Calculated properties

Within HSE06, YCo₂NiGa₄ (R-3m, No. 166) (-1% [0001] uniaxial strain) is found to have a density of states within about 0.2 eV of the Fermi level of 0.371 states/eV per atom, an energy relative to the unstrained cell of 0.722 meV/atom and a uniaxial stress, positive in tension of -1.463 GPa.
Within LDA, Ni₂CoAl₄ (R-3m, No. 166) is found to have a density of states within about 0.2 eV of the Fermi level of 0.749 states/eV per atom.
Within PBE0, Sc₆TeO₁₂ (R-3, No. 148) (under 12 GPa) is found to have a computed smallest direct gap of 6.630 eV and a median energy of the optical transitions of 11.22 eV.
Experimentally, Cu3VS4 (P-43m) has a band gap of 1.3 eV (infrared absorption edge). Within DD-r2SCANH, sulvanite Cu₃VS₄ is found to have a computed band gap of 2.10 eV.
Within PBEsol, CoNi₅Al₂ (I4/mmm, No. 139) (constrained to the Ni₅PtAl₂ lattice) is found to have a net magnetic moment of 0.33 μB/atom.
Within PET-OMat-S (machine-learned potential), Cu₃CoPt₂Ni₂ (Pmmm, No. 47) is found to have a volume of 12.5 Å³/atom.
Within HSE06, Fe₂AlSi (P4/mmm, No. 123) is found to have a bulk modulus of 239 GPa.
SrMgAg₅ (I-4m2, No. 119) (-1% equibiaxial strain in (001)) was studied in r2SCAN, where its lattice constant a equals 7.192 Å, its lattice constant c equals 5.528 Å, its density equals 7.565 g/cm³, its mean distance to the nearest neighbour equals 2.830 Å, its shortest distance from Mg to its first shell of neighbours equals 2.764 Å and its longest distance from Mg to its first shell of neighbours equals 2.949 Å.
Within rev-vdW-DF2, scandium thiophosphate (ScPS₄) (P-1, No. 2) (-2.25% equibiaxial strain in (001)) (remark: doubtful) is found to have a hole mass (harmonic mean over directions) of 1.186 m_e.
LiCuBi₂O₂S₂ (P-4m2, No. 115) was studied in rev-vdW-DF2, where its formation energy equals -1.06 eV/atom.
Within AM05, MnAlB (C2/m, No. 12) (+2.4% equibiaxial strain in (001)) is found to have a computed band gap of 0.00 eV.
Within r2SCAN, CaFeSi2 (Cmcm) (at 5 GPa) is found to have a computed band gap of 0.00 eV.